First-principles data

Calculations on Pt4HfSe9Te (space group P3m1) ((0001) plane strained biaxially by +1.6%) with GFN1-xTB (tight binding) (remark: doubtful: it relaxed to a cell whose proportions differ from the given one's by over 8%) yield a D(E) averaged from about 0.4 eV below to about 0.4 eV above EF of 0.613 states/eV per atom, an E_strained − E_unstrained of 2.693 meV per atom and a mean in-plane normal stress in the tension-positive convention of 1.426 GPa. With PBEsol+DMFT, we obtain for TiHf2SiC4 (space group P3m1) a largest persistent d-electron local moment in the paramagnet of 0.000 Bohr magnetons and a max. d-shell μ_inst of 1.463 Bohr magnetons. With WC, we obtain for CuRu7 (space group Fm-3m) a theoretical bandgap energy of 0.00 eV. Calculations on HgZnO2 (space group C2/c) with r²SCAN yield a frequency of the highest optical mode at Γ in the computed cell of 615.4 cm-1. Calculations on MgSiO3 (space group R32) with HSE06 yield a theoretical bandgap energy of 7.20 eV. Experimentally, MgSiO3 (enstatite, Pbca) has a band gap of 8.8 eV (300 K, normal-incidence specular reflectance). With r²SCAN, we obtain for IrSr2O3 (space group Immm) a V/N of 15.1 Å³/atom. With r²SCAN, we obtain for LiNaK2SSe (space group Pmm2) ((100) plane strained biaxially by +1%) an a-axis lattice constant of 4.522 Å, a b-axis lattice constant of 4.598 Å, a lattice parameter c of 7.409 Å, a theoretical density of 2.362 g/cm³, an average nearest-neighbor distance of 2.917 Å and a shortest K–neighbor distance in the first coordination shell of 3.263 Å. Calculations on zinc-blende BP (space group F-43m) with HSE06 yield an a-axis lattice constant of 4.524 Å, a theoretical density of 2.998 g/cm³, an average nearest-neighbor distance of 1.959 Å, a shortest B–neighbor distance in the first coordination shell of 1.959 Å and a largest B–ligand distance in the first coordination shell of 1.959 Å. As measured, it has a = 4.538 Å (sphalerite, 298 K, low-temperature form) and a density of 2.89 g/cm³. With r2SCAN+D3(BJ), we obtain for 2H β-GaSe (under 1 GPa pressure) a theoretical Eg^dir of 1.467 eV. When GaSe (P63/mmc) at ambient pressure is measured, the smallest direct gap is 1.97 eV (powder, diffuse reflectance). Calculations on Mn3V2 (space group I4/mmm) with r²SCAN (remark: doubtful: a missing or small moment may come from starting with too little spin, or none; without LO-TO splitting) yield a highest phonon wavenumber at q = 0 (without LO–TO splitting) of 345 cm-1. Calculations on Sn2SeTe (space group Pmm2) with r²SCAN yield a V/N of 30.7 Å³/atom. With PBEsol, we obtain for PbB2SnO6 (space group R-3) (+3% strain along [0001], no Poisson relaxation) a lowest zone-center optical phonon frequency (negative if imaginary) of 76.42 cm-1, an average electronic part of the relative permittivity of 4.031, a mean long-wavelength refractive index of 2.008 and a birefringence Δn (ne − no) of -0.089. With PET-OMAD-S (machine-learned potential), we obtain for W3Ta8Mo (space group Immm) (at 16 GPa) a V/N of 15.7 Å³/atom. With r²SCAN, we obtain for Pt2MgBaO6 (space group Amm2) an enthalpy of formation of -1.48 eV/atom. Calculations on Li4Cs2Br5Cl (space group I-42m) ([100], [001] shear strain component = +1.2%) with HSE06 yield a theoretical bandgap energy of 5.89 eV. With LDA, we obtain for Ca2SnO4 (space group Pbam) (at 6 GPa) a V/N of 12.1 Å³/atom. In experiments on Ca2SnO4 (Pbam) at ambient pressure, the volume is 13.02 Å³/atom (diffraction). Calculations on BeCaSi2N4 (space group I-4) with r2SCAN+D4 yield a mh* (harmonic average over directions) of 3.913 mₑ. Calculations on Al3Se2S2 (space group C2/m) with r²SCAN yield an average distance from Al to its 6 nearest neighbors of 2.538 Å. With PBEsol, we obtain for GaInMgTe4 (space group I-4) (remark: doubtful) an electron band mass of 0.13 mₑ. Calculations on AlNbO4 (space group I-4m2) with PET-OMat-S (machine-learned potential) yield a stiffness matrix element C44 of 46.44 GPa, a ν_VRH of 0.337, a polycrystalline longitudinal sound velocity of 7.691 km s⁻¹, a S-wave velocity of the polycrystalline material of 3.813 km s⁻¹ and a Debye temperature from elastic constants of 557.9 K. Calculations on Pt8Ta (space group I4/mmm) (uniaxial strain ε = -1.6% along [100]) with PET-OMat-S (machine-learned potential) yield a lowest zone-center optical phonon frequency (negative if imaginary) of 95.62 cm-1. With PBEsol, we obtain for SrSnN (space group P4/nmm) (remark: without LO-TO splitting) a highest phonon wavenumber at q = 0 (without LO–TO splitting) of 632 cm-1. Calculations on SnAuNi (space group I4/mmm) (uniaxial strain ε = +1.5% along [100]) with r2SCAN+rVV10 yield a D(E) averaged from about 0.2 eV below to about 0.2 eV above EF of 0.636 states/eV per atom, an E_strained − E_unstrained of 1.255 meV per atom and a σ (uniaxial, tension positive) of 1.568 GPa. With r²SCAN, we obtain for chalcopyrite ZnGeP2 (space group I-42d) (-1.5% biaxial strain in the (001) plane, other dimensions held) an average nearest-neighbor distance of 2.319 Å, a shortest Zn–neighbor distance in the first coordination shell of 2.332 Å and a largest Zn–ligand distance in the first coordination shell of 2.332 Å. Calculations on AuRu2Sc3 (space group P4/mmm) with r²SCAN yield a D(E) averaged from about 0.4 eV below to about 0.4 eV above EF of 0.398 states/eV per atom. With optPBE-vdW, we obtain for NbTaN (space group P4/nmm) a D(E) averaged from about 0.2 eV below to about 0.2 eV above EF of 0.592 states/eV per atom. Calculations on WSr3O6 (space group C2/m) with HSE06 yield a theoretical bandgap energy of 4.43 eV. With PBEsol, we obtain for MoHf3C4 (space group Cmmm) a D(E) averaged from about 0.2 eV below to about 0.2 eV above EF of 0.365 states/eV per atom, a VRH shear modulus G of 202.0 GPa, a modulus of elasticity (Hill average) of 487.0 GPa, a ν_VRH of 0.205, a polycrystalline longitudinal sound velocity of 6.693 km s⁻¹ and a S-wave velocity of the polycrystalline material of 4.075 km s⁻¹. With vdW-DF-cx, we obtain for TiRuAl2 (space group F-43m) a theoretical Eg^dir of 0.490 eV. With PET-OMAD-S (machine-learned potential), we obtain for Ga6InP7 (space group R3m) an enthalpy of formation of -0.36 eV/atom. With PET-OMat-S (machine-learned potential), we obtain for In4GaAs3Sb2 (space group R3m) (at 1.5 GPa) (remark: without LO-TO splitting) a highest phonon wavenumber at q = 0 (without LO–TO splitting) of 213 cm-1. With PET-OMAD-S (machine-learned potential), we obtain for Pd2Pt (space group I4/mmm) a V/N of 14.7 Å³/atom.